DFT results

Calculations on silicon dioxide in I41/amd (starting from the anatase phase) with non-SCC DFTB (tight binding) yield a cell volume per atom of 8.2 A^3/atom. As measured, SiO2 (P3221) has a volume of 12.55 Å³/atom (diffraction).
Calculations on VTa8 in I4/mmm (with the lattice vectors of VMo8) with vdW-DF2 yield a near-Fermi-level density of states (DOS, window half-width ≈ 0.2 eV) of 1.328 states/eV per atom.